| formula | symmetry | functional | remark | calculated E<sub>gap</sub> [eV] | experiment |
|---|---|---|---|---|---|
| AlNiGd | No. 189 | r2SCAN | - | 0.00 | - |
| CaCrSi4O10 | P4/ncc | r2SCAN+U | - | 3.33 | - |
| AuAgO<sub>2</sub> | No. 12 | HSE06 | - | 1.28 | - |
| BaNaSb | No. 189 | r2SCAN+rVV10 | - | 1.12 | - |
| LuSI | No. 166 | HSE06 | - | 3.26 | - |
| potassium lead tribromide | No. 148 | HSE06 | - | 4.12 | - |
| KLaTe2 | R-3m | HSE06 | - | 2.20 | - |
| zinc indium selenide | No. 25 | r2SCAN | - | 0.57 | ZnIn2Se4 (defect chalcopyrite, I-4): band gap 1.82 eV (298 K) |
| TiLaSbO<sub>6</sub> | No. 149 | HSE06 | - | 4.69 | - |
| Zn<sub>2</sub>RhMg | No. 139 | r2SCAN | - | 0.00 | - |
| SnHfGeO<sub>6</sub> | No. 149 | HSE06 | - | 5.41 | - |
| Ru<sub>2</sub>NbEr | No. 225 | PBEsol | 4f levels left out | 0.00 | - |
| chalcopyrite zinc tin phosphide | No. 122 | HSE06 | - | 1.74 | band gap 1.45 eV (298 K) |
| PbTl<sub>2</sub>Se<sub>2</sub> | No. 164 | HSE06+D3 | - | 0.00 | - |
| delafossite ScAgO<sub>2</sub> | No. 166 | HSE06 | - | 3.53 | optical gap 3.8 eV (powder, diffuse reflectance) |
| ceria (CeO2) | Fm-3m | HSE06 | - | 3.52 | band gap 3.2 eV (bulk) |
| Si5O9Br2 | R3m | HSE06 | - | 6.40 | - |
| GaKH<sub>2</sub> | No. 62 | HSE06 | - | 2.29 | - |
| Cr<sub>2</sub>BiLiO<sub>8</sub> | No. 82 | HSE06 | - | 2.83 | - |
| ordered BSe<sub>0.5</sub>S<sub>0.5</sub> | No. 10 | r2SCAN+rVV10 | - | 1.94 | - |
| TaRhBa<sub>2</sub>O<sub>6</sub> | No. 123 | HSE06 | - | 0.86 | - |
| ZrGe<sub>2</sub>N<sub>4</sub> | No. 164 | HSE06 | - | 2.27 | - |
| SnYF<sub>7</sub> | No. 14 | HSE06 | - | 7.67 | - |
| Cs4Li3F7 | C2 | r2SCAN | - | 5.98 | - |
| ordered PbI<sub>1.5</sub>Br<sub>0.5</sub> | No. 156 | HSE06 | - | 2.95 | - |
| 1T-Gd<sub>2</sub>CCl<sub>2</sub> | No. 164 | r2SCAN+rVV10 | - | 1.00 | band gap 0.39 eV (layered trigonal MXene-type, powder, UV-vis-NIR diffuse reflectance) |
| K2Na2Mg3H10 | I4/mmm | DD-r2SCANH | - | 5.79 | - |
| NbSr<sub>3</sub>LiO<sub>6</sub> | No. 167 | r2SCAN | - | 3.85 | - |
| Rh3Ga5Ge2 | I-43m | r2SCAN | - | 0.00 | - |
| sodium hexachlorozirconate | No. 148 | HSE06 | - | 4.91 | - |
| Zn<sub>4</sub>NiLa | No. 187 | r2SCAN | - | 0.00 | - |
| Eu<sub>2</sub>LaO<sub>4</sub>Br | No. 166 | r2SCAN | - | 0.34 | - |